formula & space group & system & theory & calculated band gap [eV] & measured \\
\hline
In4AlP4Bi & Cm & - & PBEsol+D3 & 0.00 & - \\
Hf$_2$Zr$_3$O$_{10}$ & R$\bar{3}$m & - & WC & 3.30 & - \\
ScY$_2$AlO$_6$ & R3 & - & B3LYP & 6.70 & - \\
La$_2$NiInSb$_4$ & P$\bar{4}$m2 & - & DFT (PBE) & 0.00 & - \\
Ga$_6$SbPTe$_4$ & C2/m & - & DFT (PBE) & 0.00 & - \\
Sc$_2$AlN$_3$ & Immm & - & GLLB-SC & 1.96 & - \\
SnGeSSe & - & two-dimensional structure, both in-plane lattice constants changed by +2% & PW91 & 1.11 & - \\
Li$_3$VO$_4$ & Pmn2$_1$ & - & HSEsol & 5.56 & optical gap 3.87 eV (single crystal, UV-visible transmission edge) \\